DFT results

MgPt3 (Pm-3m) by r2SCAN meta-GGA => formation energy per atom -0.6 eV/atom [lab value: formation enthalpy = -178 kJ/mol (at 298 K, by solution calorimetry)]
Ag2MoCl6 (R-3) by r²SCAN+rVV10 => formation energy per atom -1.0 eV/atom
CdZr2O5 (Cmcm) by HSE06 hybrid DFT => formation energy per atom -2.9 eV/atom
Ga2Te2Se (Cc) by r²SCAN+rVV10 => formation energy per atom -0.5 eV/atom
BaCoO2 (P3121) by r²SCAN+U => formation energy per atom -2.1 eV/atom
RbMnBr3 (P63cm) by r²SCAN+U+rVV10 => formation energy per atom -1.6 eV/atom
Sr2Cu2ZnO2S2 (I4/mmm) by r²SCAN+rVV10 => formation energy per atom -1.7 eV/atom
Heusler Ru2CrGe by r2SCAN meta-GGA => formation energy per atom -0.3 eV/atom
ordered CuIn0.5Al0.5S2 (I-4) by r²SCANh => formation energy per atom -0.9 eV/atom
CaMgGeO4 (Pnma) by r2SCAN meta-GGA => formation energy per atom -2.7 eV/atom
O3-NaScO2 by r2SCAN meta-GGA => formation energy per atom -3.1 eV/atom
LiSr2Ge (R3m) by rev-vdW-DF2 => formation energy per atom -0.4 eV/atom
Sc3TaOs4 (Im-3m) by r2SCAN meta-GGA => formation energy per atom -0.5 eV/atom
beta-Na2S2 (P63/mmc) by r²SCAN+rVV10 => formation energy per atom -1.0 eV/atom [lab value: formation enthalpy = -398 kJ/mol, or -1.03 eV/atom (powder, 298.15 K, experimental value quoted from the National Bureau of Standards tables)]
CaPd2Ga (Pnma) by r2SCAN meta-GGA => formation energy per atom -0.8 eV/atom
Ca2Ga2SeS4 (P-3m1) by rev-vdW-DF2 => formation energy per atom -1.3 eV/atom
TiSe3 (P21/m) by vdW-DF-cx => formation energy per atom -0.9 eV/atom
Li2IrIn8 (P4/mmm) by r2SCAN meta-GGA => formation energy per atom -0.2 eV/atom
ordered HgTe0.5Se0.5 (P-4m2) by r²SCAN+rVV10 => formation energy per atom -0.2 eV/atom
CsLi2P (Pmmn) by r²SCAN+rVV10 => formation energy per atom -0.7 eV/atom
Dy2(CN2)3 (C2/m) by r²SCAN+rVV10 => formation energy per atom -1.0 eV/atom
Ba3Lu2MoO9 (P-3m1) by r2SCAN meta-GGA => formation energy per atom -3.2 eV/atom
LuTiTaO6 (P21/c) by r²SCANh => formation energy per atom -3.5 eV/atom
Fe4(P4O13)(PO4)(P2O7) (P-1) by r²SCAN+U => formation energy per atom -2.2 eV/atom
CsPrCdTe3 (Cmcm) by HSE06 hybrid DFT => formation energy per atom -1.3 eV/atom
corundum-type V2O3 (R-3c) by r2SCAN meta-GGA => formation energy per atom -2.7 eV/atom [lab value: formation enthalpy = -1213 kJ/mol (298 K)]
Li3MgNi4O8 (R-3m) by r2SCAN meta-GGA => formation energy per atom -1.7 eV/atom
LaGaOS2 (Pbcm) by r2SCAN meta-GGA => formation energy per atom -2.2 eV/atom
Mn3Fe13 (Amm2) by r2SCAN meta-GGA => formation energy per atom 0.1 eV/atom
CuHgInTe3 (Cm) by HSE06+D3 => formation energy per atom -0.3 eV/atom
Sc4AsTe3 (P63/mmc) by r2SCAN meta-GGA => formation energy per atom -1.4 eV/atom
LaPd3Se4 (Pm-3n) by r²SCAN+rVV10 => formation energy per atom -1.0 eV/atom